DFT results

Task: estimate the PBEsol result for Sr2TiNbO6 (P4/mmm).
Answer: a-axis length 3.958 Å, c lattice constant 7.903 Å, density 5.526 g/cc and mean nearest-neighbour distance 2.119 Å

Q: What does LDA+U give for FeSbO4 (F222, no. 22) (biaxially strained by +0.8% in the (100) plane)?
A: The magnetization M is 0.00 μB/atom.

Task: estimate the GFN1-xTB (tight binding) result for WMoS4 (P-6m2, no. 187) (under biaxial strain of +2% in the (0001) plane, other dimensions fixed) (remark: doubtful: it relaxed to a cell whose proportions differ from the given one's by over 8%).
Answer: theoretical min. direct gap 0.892 eV
Experiment gives unstrained WMoS4 (alloy, P63/mmc) a smallest direct gap of 1.85 eV (photoluminescence).

Q: What does HSE06@PBE give for perovskite CsCdF3 (biaxially strained by -1% in the (001) plane)?
A: The theoretical min. direct gap is 6.696 eV.

Task: estimate the PBEsol result for RbAgO (I4/mmm, no. 139) (under biaxial strain of -1.5% in the (100) plane, other dimensions fixed).
Answer: E_strain 2.544 meV/atom and mean in-plane normal stress in the tension-positive convention -1.072 GPa

Q: What does rVV10 give for Sn4S2TeSe (Pm, no. 6) (biaxially strained by +1.2% in the (001) plane)?
A: The mh* (harmonic average over directions) is 1.224 m_0, the E_strain is 1.647 meV/atom and the mean in-plane normal stress in the tension-positive convention is 0.725 GPa.

Task: estimate the PBEsol result for WMoN2 (Imm2, no. 44) (uniaxially strained by -1% along [100]) (remark: doubtful: the average over energy may be far from the value at the Fermi level itself, and can even change the other way).
Answer: near-Fermi-level density of states (DOS, window half-width ≈ 0.2 eV) 0.422 states/eV per atom

Task: estimate the RPBE result for TaO2F (P4/mmm) (+1.5% uniaxial strain along [110]).
Answer: theoretical min. direct gap 2.455 eV
Experiment gives unstrained TaO2F (perovskite-type with empty A site, Pm-3m) a band gap of 4.1 eV (powder, diffuse reflectance).

Q: What does optB88-vdW give for demicheleite-(Cl) (BiSCl) (Pnma, no. 62)?
A: The theoretical min. direct gap is 1.833 eV.
In the lab, BiSCl (Pnma) shows a band gap of 1.89 eV (SbSI type).

Task: estimate the LDA result for Sr2MnCoO6 (P4/mmm, no. 123) (biaxially strained by -2.4% in the (100) plane).
Answer: c lattice constant 7.371 Å, density 6.294 g/cc, mean nearest-neighbour distance 1.984 Å, minimum first-shell coordination distance d_min of Mn 1.813 Å, largest Mn–ligand distance in the first coordination shell 1.901 Å and (100) out-of-plane strain 2.346 %

Q: What does PBE give for VCr2AlO6 (R3, no. 146) (biaxially strained by +1% in the (0001) plane) (remark: not the ground state)?
A: The highest spin moment of any atom is 2.455 Bohr magnetons, the E_strain is 2.324 meV/atom and the mean in-plane normal stress in the tension-positive convention is 3.784 GPa.

Task: estimate the SCAN result for AuBiTe2 (P3m1, no. 156) (remark: doubtful: it includes the strain energy of another functional's geometry).
Answer: formation enthalpy 0.01 eV/atom

Task: estimate the r²SCAN result for LiNiTaO4 (C2, no. 5).
Answer: magnetization M 0.14 μB/atom

Task: estimate the PET-OMat-S (machine-learned potential) result for La2ScAlO6 (R-3, no. 148) (uniaxially strained by -0.5% along [1-100]).
Answer: volume per atom 12.3 Å3/atom

Q: What does PET-OMAD-S (machine-learned potential) give for InGaAs2 (P3m1)?
A: The volume per atom is 25.5 Å3/atom.

Task: estimate the PET-OMat-S (machine-learned potential) result for TiNb2CN2 (P-6m2, no. 187).
Answer: formation enthalpy -0.96 eV/atom

Q: What does PBE+D3(BJ) give for Cd2ZnTe3 (I-4m2, no. 119) (uniaxially strained by -3% along [001])?
A: The volume per atom is 32.2 Å3/atom.

Q: What does LDA (VWN) give for L12 PtNi3 (Pm-3m)?
A: The near-Fermi-level density of states (DOS, window half-width ≈ 0.2 eV) is 1.751 states/eV per atom, the mean carrier speed at the Fermi energy is 2.428 10⁵ m/s, the spin polarization near the Fermi level is -62.03 % and the highest spin moment of any atom is 0.690 Bohr magnetons.

Q: What does PET-OMAD-S (machine-learned potential) give for cubic Na3SbSe4 (I-43m, no. 217)?
A: The lowest ω_opt(Γ) (< 0 if imaginary) is 60.91 cm⁻¹.

Q: What does PBE give for Mg3ZnO4 (Pm-3m, no. 221) (biaxially strained by +1.6% in the (001) plane) (remark: without LO-TO splitting)?
A: The highest-frequency Γ mode without LO–TO splitting is 520 cm⁻¹.

Q: What does PBEsol give for KLiNb2O6 (R32, no. 155)?
A: The volume per atom is 11.9 Å3/atom.

Q: What does MS2 give for a two-dimensional structure of P?
A: The electron affinity (EA) is 3.98 eV.

Q: What does PBEsol give for Sn4ZnS5 (I4/mmm)?
A: The volume per atom is 23.0 Å3/atom.

Task: estimate the PBEsol result for In2Ga3AlAs6 (P1, no. 1) (biaxially strained by -1.2% in the (001) plane) (remark: doubtful: it relaxed to a cell whose proportions differ from the given one's by over 8%).
Answer: volume per atom 24.0 Å3/atom

Task: estimate the PBEsol result for AlGaO3 (R3c, no. 161) (+1% uniaxial deformation along [0001], cell otherwise fixed).
Answer: conduction-band effective mass 0.33 m_0

Task: estimate the PBE result for HfZrVTe6 (P3m1, no. 156) (uniaxially strained by +3% along [1-100]).
Answer: theoretical energy gap 0.00 eV

Q: What does optB88-vdW give for GeSi2O6 (C222, no. 21) (biaxially strained by +1% in the (100) plane)?
A: The conduction-band effective mass is 0.54 m_0.

Q: What does PBEsol give for ZrSi3O8 (P-4m2, no. 115) (biaxially strained by -3% in the (001) plane)?
A: The volume per atom is 19.6 Å3/atom.

Q: What does LDA give for Sn2ZrTiO6 (Pmm2, no. 25) (+3% uniaxial deformation along [001], cell otherwise fixed)?
A: The theoretical energy gap is 1.54 eV.

Q: What does LDA (VWN) give for SnZnS2 (Cm, no. 8)?
A: The theoretical energy gap is 0.95 eV.

Q: What does LDA give for GeS (R3m, no. 160) (biaxially strained by -3% in the (0001) plane) (remark: doubtful: so small a gap may close between the k-points)?
A: The theoretical energy gap is 0.07 eV.
As measured, unstrained GeS (orthorhombic layered alpha-GeS, Pnma) has a band gap of 1.69 eV (0 K, optical absorption).

Task: estimate the GW (G0W0 from PBE) result for Ge2STe (Pm, no. 6).
Answer: theoretical min. direct gap 0.586 eV